Calculated properties

When the (001) surface of orthorhombic Cl5Cs2IrO in Cmcm (4.3 Å thick) is calculated with LDA, the IP is 5.96 eV.
We ran r2SCAN on a neutral sulfur-site vacancy (next to 1 Hf, 1 Sn and 1 Zr) in monoclinic ordered Hf0.5Zr0.5SnS4 in C2/m (calculated in a cell of 24 atoms) and found that its average outward displacement of the defect's nearest neighbors is 0.148 angstrom and its maximum host-atom displacement Δr_max is 0.487 angstrom.
We ran PBEsol on a (110) film of AlCuNiTi (≈8 Å thick, Al → Pt substitution at the outermost Al sites) and found that its mean nearest-neighbour (NN) spacing is 2.480 angstrom, its thickness d from the bottommost to the topmost atom is 6.749 angstrom and its distance from a substituent to the closest unsubstituted atom of the slab is 2.592 angstrom.
When Mg2CdSe2Te in Cmc21 is calculated with HSEsol, the calculated minimum vertical band gap is 2.643 eV.
When a sheet of TaSn3SSe7 in Pm (2 layers) is calculated with r2SCAN+D3(BJ), the WF is 5.37 eV.
We ran r2SCAN+rVV10 on a neutral gallium-on-phosphorus antisite in rhombohedral Al2As5Ga4P in R3 (calculated in a cell of 48 atoms) (remark: doubtful: the moment doesn't fit the electron count, so bands are partly filled on this k-mesh) and found that its calculated largest gap near E_F is 0.822 eV and its calculated electronic gap between occupied and empty levels is 0.000 eV.
We ran AM05 on tetragonal Al8Au4CaSi in P4mm and found that its density of states N(E) averaged over approximately E_F ± 0.4 eV is 0.277 states/eV per atom.
We ran PBE0 on a neutral zinc-site vacancy (site 5 of 6) in rhombohedral MgO7Zn6 in R3m (calculated in a cell of 42 atoms) and found that its total spin magnetic moment of the cell is 2 Bohr magnetons and its maximum site-projected spin moment is 0.620 Bohr magnetons.
We ran HSE06+D3(BJ) on a sheet of monoclinic ordered Hf0.5Zr0.5S1.25Te0.75 in Pm (1L) (remark: doubtful: it includes the strain energy of another functional's geometry) and found that its formation energy per atom is -1.37 eV/atom.
We ran PBEsol on tetragonal Al4CoNi5Ta2 in I4/mmm and found that its cell volume per atom is 12.3 Å³ per atom.
When a (110) film of Cu2Hf3Rh (~9 Å thick ({110} of the parent cubic lattice)) is calculated with HSE03, the WF is 3.96 eV.
We ran r2SCAN on tetragonal CoSc2Si2 in P4/mbm and found that its cell volume per atom is 15.8 Å³ per atom.
Experimentally, undoped O4Sr2Ti (I4/mmm) has a band gap of 3.25 eV (powder, photoelectrochemical photocurrent spectrum). When cobalt incorporated on the titanium sublattice in K2NiF4-type O4Sr2Ti (substitution level 1/5) is calculated with r2SCAN, the calculated largest gap near E_F is 1.486 eV and the calculated electronic gap between occupied and empty levels is 0.000 eV.
We ran rMS-RPBEl on the (0001) surface of hexagonal Ca3Mg4 in P63/m (10.9 Å thick) (remark: doubtful) and found that its density of states N(E) averaged over approximately E_F ± 0.2 eV is 0.846 states/eV per atom.
We ran PBEsol+DMFT on a neutral Pt-on-Zr antisite in ZrMnPt2 in P4/mmm (32-atom cell) and found that its largest long-lived d-shell local moment in the paramagnetic state is 3.529 Bohr magnetons and its max. d-shell μ_inst is 3.688 Bohr magnetons.
We ran HSE06 on the (110) surface of wurtzite-stannite Ag2GeS4Zn (10.2 Å thick) and found that its electron affinity is 3.64 eV.